Computed values

1. hexagonal Au3Ag [P63/mmc], (0001) face, 9.6 Å thick: DFT (r2SCAN) mean nearest-neighbour distance 2.878 angstrom, slab thickness d between the centres of the outermost atoms 7.261 angstrom, smallest interatomic separation 2.871 angstrom
2. trigonal ordered Cs0.5K0.5CdSb [P-3m1], (11-20) face, 4.8 Å thick: DFT (r2SCAN) electron affinity (EA) 1.93 eV
3. Pb3Se2Te [P2/m], (110) surface, 7.6 Å film: hybrid DFT (HSE06) ionization potential 5.19 eV
4. tetragonal MgSc5Ni4 [P4/mmm]: MACE-MPA-0 (machine-learned potential) single-crystal elastic constant C44 39.69 GPa, Poisson's ratio (Voigt–Reuss–Hill average) 0.294, longitudinal sound speed in the polycrystalline material 5.324 km/s, vt (polycrystal) 2.873 km/s, ΘD (elastic) 367.9 K
5. Ta2W2S7Te [P1], neutral Ta vacancy (6-fold site), 24-atom cell, from the pure elements: HSE06+D3(BJ) (remark: doubtful: it includes the strain energy of another functional's geometry) formation energy 7.18 eV
6. rhombohedral Y4PtZn2Al [R-3m], (11-20) face, 5.0 Å thick: r2SCAN+SOC (remark: doubtful: it includes the strain energy of another functional's geometry) E_surf 1.10 J m-2
7. triclinic SrAs2SeS3 [P1]: DFT (r2SCAN) K0 21 GPa
8. monoclinic Mn4CrO8 [C2/m], Mn_{i} (q = 0) center, supercell size: 26 atoms, reference: pure elements: hybrid DFT (HSE06) (remark: not the ground state; doubtful: it includes the strain energy of another functional's geometry) formation energy -3.14 eV
9. Ba2Se3S [P1], N substituting for S, 25% N: optPBE-vdW net μ_spin per cell 1 μB, largest single-site spin moment (m_max) 0.441 μB
10. trigonal SrMg2F6 [P-31m], (11-20) face, 10.5 Å thick: HSEsol theoretical band gap 8.18 eV
11. Hf2AlC MAX phase [P63/mmc], (10-10) face, 5.6 Å thick: hybrid DFT (HSE06) (remark: doubtful: it includes the strain energy of another functional's geometry) E_surf 2.46 J m-2
12. triclinic ZrTaO4 [P-1], Nb_{Zr} center, site fraction 1/6: DFT (r2SCAN) near-Fermi-level density of states (DOS, window half-width ≈ 0.4 eV) 0.238 states/eV per atom
13. Cd3Hg3S2Te4 [Pm], P substituting for Te (site 3 of 4), 1 in 8: DFT (r2SCAN) substitution energy E_sub 1.29 eV
14. rhombohedral Ru2Te3 [R-3]: PBEsol+DMFT highest long-lived on-site d-electron moment in the paramagnetic (PM) phase 0.111 μB, largest instantaneous d-shell magnetic moment 1.422 μB, quasi-particle mass in units of the bare band mass 1.119
15. tetragonal CaZn4Ge3 [P4/mmm], Ga_{Ge} center (5-fold site), site fraction 1/12: rMS-RPBEl near-Fermi-level density of states (DOS, window half-width ≈ 0.4 eV) 0.199 states/eV per atom
16. inverse trirutile WV2O6: r2SCAN+rVV10 near-Fermi-level density of states (DOS, window half-width ≈ 0.4 eV) 0.375 states/eV per atom, electron spin polarization in an energy window around EF 99.05 %, largest single-site spin moment (m_max) 1.550 μB [expt.: ordered moment 0.9 μB (for V, neutron powder diffraction)]